| crystal | space group | system | method | computed E_gap [eV] | expt. |
|---|---|---|---|---|---|
| La3AuS6 | P-1 | -1.2% biaxial strain in the (001) plane | hybrid DFT (HSE06) | 1.58 | - |
| zinc-blende HgSe | F-43m | +2% biaxial strain in the (110) plane, other dimensions held | hybrid DFT (HSE06) | 0.00 | unstrained HgSe (F-43m): band gap 0.0 eV (zero-gap material) |
| Nb₂Ti₂CN₃ | Pm | - | DFT-PBEsol | 0.00 | - |
| CuAl2AsTe2 | I-4m2 | - | MS2 | 1.09 | - |
| Pb₃CdSnS₅ | R3m | -0.5% uniaxial strain along [0001] | RS-DDH | 0.63 | - |
| AlN (aluminium nitride) | P4₂/mnm | +1% biaxial strain in the (110) plane | hybrid DFT (HSE06) | 5.09 | unstrained AlN (2H, P63mc): band gap 6.2 eV (direct) |
| PNO | Cc | - | DFT (LDA) | 5.00 | - |
| In₄P₂AsSb | P4̄2m | - | hybrid DFT (HSE06) | 0.51 | - |
| D022 VNi₃ | I4/mmm | +1.6% uniaxial strain along [001] | LAK | 0.00 | - |
| MgGeN₂ (magnesium germanium nitride) | R3̄m | - | DFT-PBEsol | 2.37 | MgGeN2 (Pna21): band gap 4.28 eV (film, optical transmittance) |
| wurtzite GaAs | P63mc | - | SCAN0 | 2.08 | GaAs (phase not stated): band gap 1.42 eV (crystalline material) |
| stannite AZTS | - | +1% biaxial strain in the (001) plane | hybrid DFT (HSE06) | 1.37 | - |
| AlInS2 | R-3m | - | TM | 0.00 | - |
| GdSc₃In₂N₆ | P3m1 | - | hybrid DFT (HSE06) | 1.21 | - |
| ZnIn₂SnO₆ | R3 | - | r2SCAN0 | 4.09 | - |
| LiAgSe | Cmme | - | SCAN | 2.00 | - |